First-principles data

Ga4CoMg in Pmma was studied in r2SCAN, where its volume per atom equals 15.7 A^3/atom.
VNa3OS3 in Cmc21 was studied in HSE06, where its volume per atom equals 21.3 A^3/atom. When VNa3OS3 (Cmc21) is measured, the volume is 21.18 Å³/atom (diffraction).
Within r2SCAN, Au3NiY4 in Pmm2 is found to have a volume per atom of 22.9 A^3/atom.
MoPb2O4 in Pc was studied in r²SCAN+U, where its volume per atom equals 16.7 A^3/atom.
Within r2SCAN, CsAsO3 in P-421c is found to have a volume per atom of 20.1 A^3/atom.
Within r²SCAN+rVV10, Bi2MgSr2 in Cmc21 is found to have a volume per atom of 35.2 A^3/atom.
ScNbB4 in P6/mmm was studied in r2SCAN, where its volume per atom equals 9.5 A^3/atom.
SnGe3B12 in Imm2 was studied in r2SCAN, where its volume per atom equals 11.1 A^3/atom.
NOF3 in Pa-3 was studied in r²SCAN+rVV10, where its volume per atom equals 12.3 A^3/atom.
Within r2SCAN, LaNiO6As in P21/m is found to have a volume per atom of 12.7 A^3/atom.
Pb2RbCs3Si2 in P1 was studied in HSE06, where its volume per atom equals 44.8 A^3/atom.
Within r²SCAN+U, LiFeAl4O8 in F-43m is found to have a volume per atom of 9.2 A^3/atom.
Ag3NOF8 in P4/n was studied in r²SCAN+rVV10, where its volume per atom equals 13.7 A^3/atom.
Within r2SCAN, WSi12As6 in P-1 is found to have a volume per atom of 21.7 A^3/atom.
Hf2YCsTe6 in Cmc21 was studied in r²SCAN+rVV10, where its volume per atom equals 41.6 A^3/atom.
Within r2SCAN, Dy2Zn17 in R-3m is found to have a volume per atom of 15.4 A^3/atom. When Dy2Zn17 (R-3m) is measured, the volume is 16.04 Å³/atom (diffraction).